Within PBE, W₂MoO₉ (Cmmm) (biaxial ε∥ = -0.5%, (001) plane) is found to have a longest distance from Mo to its first shell of neighbours of 1.916 Å and a strain normal to the (001) plane of 0.059 %.
La₂FeAlO₆ (P4/mmm) (at a pressure of 20 GPa) was studied in CHGNet 0.3.0 (machine-learned potential), where its volume equals 10.7 Å³ per atom.
Within r2SCAN, WHfSi₂ (P6̄m2) is found to have a computed band gap of 0.00 eV.
Within PBE, Co2Si-type dinickel germanide (biaxial ε∥ = -1.5%, (001) plane) is found to have a volume of 11.8 Å³ per atom.
InGaAlAs₃ (Pmm2) was studied in PBEsol, where its volume equals 24.5 Å³ per atom.
TiSi₂O₆ (C2) (+2% uniaxial deformation along [010]) was studied in r2SCAN, where its hole mass (harmonic mean over directions) equals 2.785 m_e, its energy relative to the unstrained cell equals 0.551 meV/atom and its uniaxial stress, positive in tension equals 1.109 GPa.
Within PBE, Bi₂TiFeO₆ (Amm2) (biaxial ε∥ = -4.5%, (001) plane) is found to have a volume of 15.3 Å³ per atom.
Within PBEsol, InAlGa₂O₆ (Cm) (+3.6% uniaxial deformation along [100]) is found to have an energy relative to the unstrained cell of 2.041 meV/atom and a uniaxial stress, positive in tension of 1.286 GPa.
CuAu-ordered Ga₂SbAs (P4̄m2) (biaxial ε∥ = +1.6%, (110) plane) was studied in AM05, where its energy relative to the unstrained cell equals 3.471 meV/atom and its mean in-plane stress, positive in tension equals 1.445 GPa.
Within r2SCAN, Li2AuGe (F-43m) (at 3 GPa) is found to have a density of states within about 0.2 eV of the Fermi level of 0.240 states/eV per atom and a mean Fermi velocity of 10.29 10⁵ m/s.
BaSrHfTiO6 (F-43m) was studied in PBE (remark: doubtful: it includes the strain energy of another functional's geometry), where its formation energy equals -3.18 eV per atom.
Within HSE06, Zn₄InAlO₇ (P6₃/mmc) is found to have a computed smallest direct gap of 2.877 eV.
Within LDA, Pt₂CuPb (Fm3̄m) (lattice parameters set to Pt₂CuHg values) is found to have a density of states within about 0.2 eV of the Fermi level of 0.485 states/eV per atom and a mean Fermi velocity of 7.607 10⁵ m/s.
Within PBEsol, NiCu (Cmmm) is found to have a mean Fermi velocity of 3.488 10⁵ m/s and an energy relative to the P4/nmm structure of 50.69 meV/atom.
NaLiClBr (R3m) (-0.75% uniaxial deformation along [0001]) was studied in PBE, where its lattice constant a equals 3.958 Å, its lattice constant c equals 19.41 Å, its density equals 2.748 g/cm³, its mean distance to the nearest neighbour equals 2.741 Å, its shortest distance from Na to its first shell of neighbours equals 2.813 Å and its longest distance from Na to its first shell of neighbours equals 2.951 Å.
Within TPSS, FeSi-type PtAl is found to have a formation energy of -1.03 eV per atom. When it is measured, the formation enthalpy is -199.9 kJ/mol (quoted from the de Boer and Pretorius compilations).
Within PBE+U, Na₂Co₃TaO₈ (P1) is found to have a largest spin moment on one atom of 3.040 μB.
Within LDA, TaWCrN₃ (P3m1) (remark: doubtful: the result may owe much to the strain of another method's geometry) is found to have a spin polarisation near the Fermi level of 68.43 % and a largest spin moment on one atom of 1.373 μB.
Within PET-OMAD-S+D3(BJ) (machine-learned potential), HfGeSiN₄ (Cm) (biaxial ε∥ = +2.4%, (001) plane) is found to have a volume of 10.7 Å³ per atom.
Within PET-OMAD-S (machine-learned potential), GeTi₃O₈ (R3m) is found to have a volume of 23.3 Å³ per atom.
CdHgBr₄ (P4̄m2) (biaxial ε∥ = +1.5%, (001) plane) was studied in PBE+D3, where its energy relative to the unstrained cell equals 0.847 meV/atom and its mean in-plane stress, positive in tension equals 0.270 GPa.
Within MACE-MPA-0 (machine-learned potential), Mg₂ZnO₃ (C2/m) (biaxial ε∥ = +0.75%, (001) plane) is found to have a volume of 9.9 Å³ per atom.
HfCu₃ (P6₃/mmc) was studied in r2SCAN, where its density equals 10.74 g/cm³, its mean distance to the nearest neighbour equals 2.602 Å, its lattice constant a equals 5.620 Å, its lattice constant c equals 8.343 Å and its mean distance from the Cu site to its 12 nearest neighbours equals 2.720 Å.
SrCaRu₂O₆ (I4̄2m) was studied in SevenNet-0 (machine-learned potential), where its volume equals 12.2 Å³ per atom.